Q: What does MS-B86bl give for ZrTi2Ag (P4/mmm)?
A: The atomic volume is 18.7 Å^3/atom.

Q: What does optB88-vdW give for ScHfMo4 (F-43m)?
A: The atomic volume is 18.1 Å^3/atom.

Q: What does DFT-PBEsol give for CsZn2GaSe4 (I222)?
A: The atomic volume is 29.5 Å^3/atom.

Task: estimate the BEEF-vdW result for TaNb2SiC4 (P3m1).
Answer: atomic volume 13.3 Å^3/atom

Q: What does MS-B86bl give for Rh (I4/mmm)?
A: The atomic volume is 14.0 Å^3/atom.
Measurements on Rh (Fm-3m) find a volume of 13.75 Å³/atom (diffraction).

Task: estimate the PET-OMat-S (machine-learned potential) result for TiTaCo2Si2 (Amm2) (-2.4% (010) biaxial strain).
Answer: atomic volume 13.2 Å^3/atom

Q: What does rVV10 give for SnBr2 (C2/m)?
A: The atomic volume is 32.0 Å^3/atom.

Task: estimate the DFT (r2SCAN) result for In2Ga2AsP2Sb (P2) (+2% biaxial strain in the (100) plane).
Answer: atomic volume 26.2 Å^3/atom

Task: estimate the DFT (r2SCAN) result for Ti2NbAu (P4/mmm).
Answer: atomic volume 17.0 Å^3/atom

Task: estimate the DFT-PBEsol result for K2MgC2O6 (R-3m).
Answer: atomic volume 12.0 Å^3/atom

Task: estimate the DFT (LDA) result for Li2TlGaTe4 (I-4).
Answer: atomic volume 30.4 Å^3/atom

Q: What does DFT-PBEsol give for VTaCB (P-6m2)?
A: The atomic volume is 12.3 Å^3/atom.

Task: estimate the DFT-PBEsol result for Si5C (I-4m2) (+1.5% (001) biaxial strain).
Answer: atomic volume 16.6 Å^3/atom

Task: estimate the vdW-DF3-opt2 result for SrMg2In (F-43m).
Answer: atomic volume 26.8 Å^3/atom

Task: estimate the r2SCAN+SOC result for Sc4PAs3 (Cmmm) (+1.5% uniaxial strain along [010]).
Answer: atomic volume 20.3 Å^3/atom

Task: estimate the optB88-vdW result for Hf2NbTe2 (I4/mmm).
Answer: atomic volume 25.1 Å^3/atom

Q: What does DFT-PBEsol give for CdHgSn2Se2 (Pm)?
A: The atomic volume is 25.5 Å^3/atom.

Q: What does hybrid DFT (HSE06) give for TaFeNiAl (F-43m)?
A: The atomic volume is 13.2 Å^3/atom.

Q: What does r2SCAN-L give for SnGe2STe2 (P3m1) (at a pressure of 1 GPa)?
A: The atomic volume is 26.9 Å^3/atom.

Task: estimate the hybrid DFT (HSE06) result for LaNi2P2 (I4/mmm) (at a pressure of 2.5 GPa).
Answer: atomic volume 14.9 Å^3/atom
In the lab, LaNi2P2 (I4/mmm) at ambient pressure shows a volume of 15.47 Å³/atom (diffraction).

Q: What does r2SCAN+D3(BJ) give for CuAlCOCl4 (P-1) (uniaxial strain ε = +1% along [100])?
A: The atomic volume is 23.0 Å^3/atom.
As measured, unstrained CuAlCOCl4 (P-1) has a volume of 24.41 Å³/atom (298 K, diffraction).

Q: What does DFT (LDA) give for Heusler Co2MnSb?
A: The atomic volume is 12.6 Å^3/atom.

Q: What does DFT (LDA) give for Ni3PdSi8 (Pm-3m)?
A: The atomic volume is 13.5 Å^3/atom.

Task: estimate the LAK result for PdAu2In (I-4m2).
Answer: atomic volume 19.0 Å^3/atom